Computed values

| Formula | Symmetry | Case | experiment | Theory | Mean atomic volume [Å^3/atom] |
|---|---|---|---|---|---|
| InSn | Pm-3m | - | - | DFT (PBEsol) | 26.1 |
| W5Mo | P-3m1 | - | - | hybrid DFT (HSE06) | 15.8 |
| TaMo5 | Cmmm | - | - | hybrid DFT (HSE06) | 15.8 |
| TaPd2Ni | P4/mmm | -2.4% (001) biaxial strain | - | DFT (LDA) | 13.5 |
| FrTl2NbSeS3 | Cm | - | - | DFT (r2SCAN) | 34.0 |
| CdMgSTe | Pmm2 | - | - | PET-OMAD-S (machine-learned potential) | 28.3 |
| Rh4PtAl5 | P4/mmm | - | - | DFT (r2SCAN) | 13.5 |
| zircon-type LuPO4 | I41/amd | -1.5% strain applied along the [001] axis | unstrained LuPO4 (I41/amd): volume 11.45 Å³/atom (diffraction) | DFT (r2SCAN) | 11.4 |
| NaAlPoTe | Ima2 | - | - | DFT (PBEsol) | 29.1 |
| SrRhO6I | P312 | - | - | PBEsol+U | 14.0 |
| ordered Ge0.125Si0.875 | P-43m | +1.2% strain applied along the [111] axis | - | MACE-MPA-0 (machine-learned potential) | 20.9 |
| Ta2Al | P63/mmc | - | - | DFT (PBEsol) | 16.7 |